Simulation summary

crystal; space group; system; theory; remark; result; observed
TiNbMoSi6; P2; -1.2% biaxial strain in the (001) plane; PBEsol; -; "unit-cell parameter a 4.635 angstrom; b 6.415 angstrom; cell parameter along the c axis 4.702 angstrom; mass density 5.520 g/cm³; mean NN distance 2.505 angstrom; min. Nb–1NN distance 2.566 angstrom"; -
zincblende cadmium(II) telluride; F-43m; -0.75% biaxial strain in the (001) plane; Stillinger-Weber (force field); without LO-TO splitting; ω_max(Γ) 171 cm^-1; unstrained CdTe (F-43m): highest zone-centre phonon = 141 cm⁻¹ (Raman scattering)